{"formula": "tetragonal GaAlF₄", "sg": "P4/mmm", "xc": "r2SCAN+D4", "formation energy per atom [eV atom⁻¹]": -3.08}
{"formula": "rhombohedral Pb₂DySbO₆", "sg": "R3", "xc": "r²SCAN", "volume [Å³/atom]": 14.6}
{"formula": "rhombohedral LiBiNb₂S₄", "sg": "R3̄m", "xc": "r2SCAN+rVV10", "plasma energy (minimum over polarisation directions) [eV]": 0.97, "α_sol (flat surface) [%]": 56, "localized surface plasmon resonance quality factor −ε1/ε2 at 633 nm": 0.00, "reflectance (633 nm) [%]": 43}
{"formula": "hexagonal Mg₂RuGe", "sg": "P6₃/mmc", "xc": "r²SCAN", "theoretical density [g/cm^3]": 5.29, "energy relative to competing phases [meV per atom]": 46, "cohesive energy (E_coh) [eV atom⁻¹]": 3.66, "density of states at the Fermi level [per eV per atom]": 0.53}
{"formula": "rhombohedral MnFe₆Rh", "sg": "R3̄m", "xc": "r²SCAN", "formation energy per atom [eV atom⁻¹]": -0.03}
{"formula": "SrV2O6", "sg": "C2/m", "xc": "r2SCAN+rVV10", "volume [Å³/atom]": 14.6, "measured": "SrV2O6 (Pnma): volume = 12.49 Å³/atom (diffraction)"}
{"formula": "ZnGeF6", "sg": "R-3", "xc": "r²SCAN", "electron Fröhlich coupling constant α": 3.41, "binding energy of the large electron polaron [meV]": 187.1, "average LO phonon energy [meV]": 52, "ε∞ (polaron model input)": 2.23, "zero-frequency permittivity ε(0) used in polaron modelling": 6.0}
{"formula": "orthorhombic CaPbI₄", "sg": "Pmma", "xc": "optB86b-vdW", "formation energy per atom [eV atom⁻¹]": -1.11}